Computed values

Compound  Space group  System  Functional  Remark  Result  expt.
CaBaSeTe  #160  -  PET-MAD-S 1.6 (machine-learned potential)  -  energy of formation -2.18 eV per atom  -
NaCs3Te4  #71  -  LAK  -  calculated band gap 0.75 eV  -
C4O2Se4  #14  -0.75% equibiaxial strain in (010)  r2SCAN+D4  -  hole mass (harmonic mean over directions) 2.999 m_e; energy relative to the unstrained cell 0.294 meV/atom; mean in-plane stress, positive in tension -0.351 GPa  -
Cr3Co  Pm-3n  +1.6% uniaxial strain along [001]  MEAM (force field)  -  energy relative to the unstrained cell 3.421 meV/atom; uniaxial stress, positive in tension 5.471 GPa  -
carbonyl sulphide  #160  pressurized to 2 GPa  r2SCAN+D3(BJ)  -  volume 17.6 Å³ per atom  -
SnGeSi8  #44  +2% [001] uniaxial strain, lateral dimensions fixed  DFT-PBEsol  doubtful: the gap is so narrow that the bands may be inverted  hole mass (harmonic mean over directions) 0.180 m_e  -
BC8 elemental silicon  -  +1.2% [001] uniaxial strain  DFT-r2SCAN  -  density 2.520 g/cm³; mean distance to the nearest neighbour 2.321 Å; shortest distance from Si to its first shell of neighbours 2.321 Å; longest distance from Si to its first shell of neighbours 2.408 Å; mean transverse strain -0.201 %  Si (Si-III (gamma), cubic, Ia-3): density 2.559 g/cm³ (metastable, after pressure release)
VTi3O8  #71  -  DFT-HSE06  -  largest spin moment on one atom 0.863 μB  -
arsenic(II) sulfide  #15  -  SCAN+rVV10  -  volume 25.0 Å³ per atom  volume 25.07 Å³/atom (diffraction)
BaMg2LaFe  Imma  Imma order  LAK  doubtful: it includes the strain energy of another functional's geometry  energy relative to the P4/mmm order 74.08 meV/atom  -
C10H9NO2  #4  pressurized to 4 GPa  rVV10  -  volume 8.0 Å³ per atom  C10H9NO2 (P21) at ambient pressure: volume 9.85 Å³/atom (294 K, diffraction)
Fe4Al3Ge  P4/mmm  -  DFT-PBEsol  -  energy of formation -0.32 eV per atom  -